First-principles data

At the r2SCAN+rVV10 level, P6/mmm YB2(10-11) on I4/mmm Na2HgO2(001), fit 2 shows a shortest distance across of 1.44 Å and an interface dipole of 0.947 eV.

At the r2SCAN+rVV10 level, Na(110) on Zr5Al3C(10-11), fit 3 shows a work of separation of 1.19 J/m², a shortest distance across of 2.53 Å and a contact potential of -0.815 eV.

At the r2SCAN+rVV10 level, Fe(110) on TiC(100), fit 2 shows a work of separation of 3.58 J/m², a shortest distance across of 1.99 Å and a contact potential of 0.463 eV.

According to r²SCAN, rock-salt cerium monoantimonide has a formation energy of -1.41 eV/atom. Experiment gives it a formation enthalpy of -253 kJ/mol (powder, 300 K, calorimetry).

At the r2SCAN+rVV10 with HSE06 band edges level, a bilayer with GeBi2Te4 on top of SnS2 (remark: this method failed a lab check: barrier for holes) shows a hole barrier from the lower sheet into the upper of -1.84 eV.

At the r2SCAN+rVV10 with HSE06 band edges level, a film of c-BN(110) on cubic CdSe(110) shows a valence offset (film less substrate) of -1.18 eV and a conduction offset (film less substrate) of 3.22 eV.

At the r2SCAN+rVV10 level, Cu(111) on Bi2GeTe4(0001) shows a shortest distance across of 2.69 Å and an interface dipole of 0.655 eV.

At the r2SCAN+rVV10 level, orthorhombic BaTiO3(010) on In2Se3(10-10) shows a work of separation of 0.670 J/m², a shortest distance across of 2.10 Å and an interface dipole of -1.33 eV.

According to r2SCAN+rVV10, PdHg(110) on monoclinic Al2O3(100) (remark: this method failed a lab check: work of separation) has a work of separation of 0.512 J/m².

At the r2SCAN+rVV10 with HSE06 band edges level, a film of BaTe(100) on Si(100) shows a valence offset (film less substrate) of -0.841 eV and a conduction offset (film less substrate) of 0.0873 eV.

At the r2SCAN+rVV10 level, CaMg2Sb2(10-11) on TiO2(100) (P42/mnm) shows a work of separation of 0.828 J/m², a shortest distance across of 1.99 Å and an interface dipole of -1.34 eV.

At the r2SCAN+rVV10 level, P42/nmc ZrO2(001) on Fd-3m Ge(100) shows a work of separation of 0.809 J/m², a shortest distance across of 1.93 Å and an interface dipole of -0.104 eV.

According to r2SCAN+rVV10, Im-3m Ta(100) on I-42m Zr3GeO8(001) has a shortest distance across of 2.06 Å and an interface dipole of 0.202 eV.

According to r2SCAN+rVV10, BaMg2As2(10-11) on CuScS2(11-20) has a work of separation of 0.861 J/m², a shortest distance across of 2.38 Å and an interface dipole of -1.19 eV.

At the r2SCAN+rVV10 level, NdS(100) on WSe2(0001) shows a shortest distance across of 3.38 Å and an interface dipole of -1.67 eV.

At the r2SCAN+rVV10 level, P213 PdGa(100) on P63/mmc MgMoN2(0001) shows a shortest distance across of 2.61 Å and an interface dipole of 1.16 eV.

According to r2SCAN+rVV10 with HSE06 band edges, a film of TiO2(112) (I41/amd) on Bi2OS2(001) has a valence offset (film less substrate) of -2.18 eV and a conduction offset (film less substrate) of 0.474 eV.

At the r2SCAN+rVV10 level, TiN(100) on ThOTe(001) shows a shortest distance across of 2.96 Å and an interface dipole of -1.76 eV.

At the r2SCAN+rVV10 level, a bilayer with BiOCl on top of GeS shows a binding energy of 13.6 meV/Å², a spacing of 3.28 Å and an interface dipole of -0.0795 eV.

According to r2SCAN+rVV10, Ti3AlC2(0001) on Cu(111) has a work of separation of 4.29 J/m², a shortest distance across of 2.50 Å and a contact potential of -0.0924 eV.

According to r2SCAN+rVV10, La2Zr2O7(110) on Cu2GeSe3(010) has a work of separation of 0.831 J/m², a shortest distance across of 1.79 Å and an interface dipole of -1.11 eV.

According to r2SCAN+rVV10, Ag(100) on FeSi(110), fit 3 (remark: this method failed a lab check: work of separation) has a work of separation of 2.30 J/m².

At the r2SCAN+rVV10 level, CuAl(001) on VN(100) shows a work of separation of 2.29 J/m², a shortest distance across of 1.93 Å and a contact potential of 0.279 eV.

According to r²SCAN, yttrium digermanate in P43212, #96 has a shear modulus of 61 GPa and a Young's modulus of 161 GPa.

At the r2SCAN+rVV10 with HSE06 band edges level, R-3 Zn2SiO4(21-31) on R-3m SnSb2Te4(0001) shows a valence offset (film less substrate) of -2.54 eV and a conduction offset (film less substrate) of 2.09 eV.

At the r2SCAN+rVV10 level, Mo3Si(100) on V(100) shows a work of separation of 5.14 J/m², a shortest distance across of 2.50 Å and a contact potential of 0.200 eV.

At the r2SCAN+rVV10 with HSE06 band edges level, F-43m ZnTe(110) on F-43m TiPtGe(110), fit 2 shows a valence offset (film less substrate) of -0.561 eV and a conduction offset (film less substrate) of -0.0317 eV.

At the r²SCAN level, L10 PdAg in P4/mmm, #123 shows a formation energy of -0.06 eV/atom.

At the r2SCAN+rVV10 level, PtS(110) on Ca4P2O(110), fit 3 shows a work of separation of 1.56 J/m², a shortest distance across of 2.22 Å and an interface dipole of 3.03 eV.

According to HSE06 + SOC, MgTe/CdSe on CdSe0.625Te0.375(001) has an electron barrier from the first layer into the second of -1.81 eV, a hole barrier from the first layer into the second of 0.0773 eV, a calculated first layer's gap of 3.01 eV and a calculated second layer's gap of 1.28 eV.

According to r2SCAN with HSE06 band edges, the a-HfO2/BiRu interface (remark: a learned potential made the glass; doubtful) has a hole barrier of 3.47 eV.

According to r2SCAN+rVV10 with HSE06 band edges, P2/c ZnWO4(110) on Pm-3m BaSnO3(110), fit 2 has a valence offset (film less substrate) of -0.279 eV and a conduction offset (film less substrate) of 1.48 eV.